Computed values

According to r2SCAN, LaPd$_{4}$P$_{2}$ (No. 136) has a mass density of 8.88 g/cm³, an energy above the convex hull of competing phases of 56 meV/atom, a cohesive energy of 4.77 eV atom⁻¹ and a N(E$_{F}$) of 0.81 per eV per atom. Experiment gives C18F16 (P-1) a volume of 13.07 Å³/atom (293 K, diffraction). According to r2SCAN+rVV10, C$_{18}$F$_{16}$ (No. 2) has an average volume per atom of 12 Å³/atom. At the r2SCAN level, a (100) slab of TiN (titanium(III) nitride) (remark: on (100), S next to Ti, H to N) shows a r²SCAN co-adsorption energy of adjacent H$_{2}$S fragments of -0.51 eV. At the r2SCAN+rVV10, against HSE06's band edges level, an interstitial hydrogen atom in Cu$_{2}$ZnGeTe$_{3}$S (No. 8) shows a deepest defect transition level, from the nearer of the VBM and CBM of 0.05 eV, an E$_{C}$ − E$_{D}$ of 0.05 eV, an acceptor transition level relative to the valence band maximum of 0.44 eV and a defect formation energy of interstitial hydrogen in the +1 charge state for E$_{F}$ at the top of the valence band of 1.41 eV.